Simulation summary

We ran r2SCAN+rVV10 on double perovskite InNbO<sub>6</sub>Sr<sub>2</sub> [P2<sub>1</sub>/c] and found that its ΔH<sub>f</sub> is -3.0 eV atom⁻¹.

When RhSn<sub>2</sub> [I4/mcm] is calculated with PBE+D3, the ΔH<sub>f</sub> is -0.4 eV atom⁻¹.

When Cl<sub>4</sub>Zr [P2/c] is calculated with r²SCAN, the ΔH<sub>f</sub> is -2.1 eV atom⁻¹. In the lab, Cl4Zr (P2/c) shows a formation enthalpy of -980.5 kJ/mol, or -2.032 eV/atom (single crystal, 298 K).

When olivine-type GeMg<sub>2</sub>Se<sub>4</sub> is calculated with r2SCANh, the ΔH<sub>f</sub> is -1.0 eV atom⁻¹.

We ran r2SCAN+D3 on theta-Al<sub>2</sub>Cu and found that its ΔH<sub>f</sub> is -0.1 eV atom⁻¹. Measurements on it find a formation enthalpy of -40.2 kJ/mol (θ).

When alpha-Cl<sub>9</sub>Cs<sub>3</sub>Sb<sub>2</sub> [P321] is calculated with vdW-DF-cx, the ΔH<sub>f</sub> is -1.6 eV atom⁻¹.

We ran OFR2 on rock-salt SrTe [Fm-3m] and found that its ΔH<sub>f</sub> is -1.9 eV atom⁻¹.

We ran revPBE+D3 on calcite-type FeBO3 [R-3c] (remark: D3 may have made this false) and found that its ΔH<sub>f</sub> is -1.8 eV atom⁻¹.

When C15 HfZn2 [Fd-3m] is calculated with MS2, the ΔH<sub>f</sub> is -0.3 eV atom⁻¹.

When gamma-CuI [F-43m] is calculated with r2SCAN+rVV10, corrected for spin-orbit coupling, the ΔH<sub>f</sub> is -0.2 eV atom⁻¹. Experiment gives it a formation enthalpy of -68 kJ/mol (cubic, 298 K).

When GdPd [Cmcm] is calculated with GGA-PBE, the ΔH<sub>f</sub> is -0.9 eV atom⁻¹. When it is measured, the formation enthalpy is -165 kJ/mol (by direct synthesis calorimetry).

When cotunnite (PbCl2) [Pnma] is calculated with PET-OMat (a learned potential that was trained on PBE), at its own relaxed structure and not DFT's, the ΔH<sub>f</sub> is -1.2 eV atom⁻¹. Measurements on PbCl2 (Pnma) find a formation enthalpy of -85.9 kcal/mol, or -1.24 eV/atom (single crystal, 298 K, emf).

When mixed-valence perovskite AuCl<sub>3</sub>Cs is calculated with BEEF-vdW, the ΔH<sub>f</sub> is -1.2 eV atom⁻¹.

We ran SCAN on BiO<sub>12</sub>Pb<sub>3</sub>V<sub>3</sub> [Cc] and found that its ΔH<sub>f</sub> is -2.1 eV atom⁻¹.

We ran vdW-DF-cx on Ba<sub>2</sub>Cu<sub>3</sub>O<sub>7</sub>Y [Pmmm] and found that its ΔH<sub>f</sub> is -2.0 eV atom⁻¹. Experimentally, it has a formation enthalpy of -2660 kJ/mol (solution calorimetry).

We ran BEEF-vdW on filled skutterudite Fe<sub>4</sub>P<sub>12</sub>Pr and found that its ΔH<sub>f</sub> is -0.5 eV atom⁻¹.

We ran r²SCAN on AgTaO3 [R3c] and found that its ΔH<sub>f</sub> is -2.2 eV atom⁻¹.

We ran GGA-PBE on PbBiO2Cl [Cmcm] and found that its ΔH<sub>f</sub> is -1.3 eV atom⁻¹.

When B<sub>6</sub>P [R-3m] is calculated with MS2, the ΔH<sub>f</sub> is -0.3 eV atom⁻¹. As measured, it has a formation enthalpy of -129.7 kJ/mol (298 K, from white phosphorus; uncertainty up to 25 kcal/mol; assumed Debye temperature used, vapour equilibrium).

When defect chalcopyrite Ga<sub>2</sub>HgS<sub>4</sub> is calculated with PBE+D3, the ΔH<sub>f</sub> is -0.6 eV atom⁻¹.

We ran GGA-PBE on Pt<sub>3</sub>Ta [P2<sub>1</sub>/m] and found that its ΔH<sub>f</sub> is -0.7 eV atom⁻¹.

When BaFe<sub>2</sub>Se<sub>3</sub> [Pnma] is calculated with rVV10, the ΔH<sub>f</sub> is -0.8 eV atom⁻¹.

When O<sub>2</sub>Sr [I4/mmm] is calculated with HSE06+D3, the ΔH<sub>f</sub> is -2.1 eV atom⁻¹. In experiments on it, the formation enthalpy is -641.42 kJ/mol (298 K).

When C15 NdPt<sub>2</sub> is calculated with vdW-DF-cx, the ΔH<sub>f</sub> is -1.1 eV atom⁻¹. As measured, it has a formation enthalpy of -293.8 kJ/mol (powder, direct synthesis calorimetry).

We ran PET-MAD (a learned potential that was trained on r2SCAN), at its own relaxed structure and not DFT's on AlB2-type Si<sub>2</sub>Y and found that its ΔH<sub>f</sub> is -0.6 eV atom⁻¹.

We ran HSE06+D3 on B3 MgS and found that its ΔH<sub>f</sub> is -1.6 eV atom⁻¹. Experimentally, MgS (Fm-3m) has a formation enthalpy of -84.39 kcal/mol, or -1.83 eV/atom (298 K).

When Mo<sub>3</sub>Sb<sub>7</sub> [Im-3m] is calculated with RPBE, the ΔH<sub>f</sub> is 0.0 eV atom⁻¹.

We ran PBE0 on LuNaS<sub>2</sub> [R-3m] and found that its ΔH<sub>f</sub> is -2.0 eV atom⁻¹.

When δ-NbNi<sub>3</sub> is calculated with revPBE, the ΔH<sub>f</sub> is -0.3 eV atom⁻¹. When NbNi3 (Pmmn) is measured, the formation enthalpy is -127.2 kJ/mol (powder, calorimetry).

When SrTa2O6 [Pnma] is calculated with HSE, the ΔH<sub>f</sub> is -3.1 eV atom⁻¹.

When GaGd<sub>4</sub>S<sub>9</sub>Sb [Aea2] is calculated with RPBE, the ΔH<sub>f</sub> is -1.5 eV atom⁻¹.

We ran vdW-DF2 on Ba4Ru3O10 [Cmce] and found that its ΔH<sub>f</sub> is -2.3 eV atom⁻¹.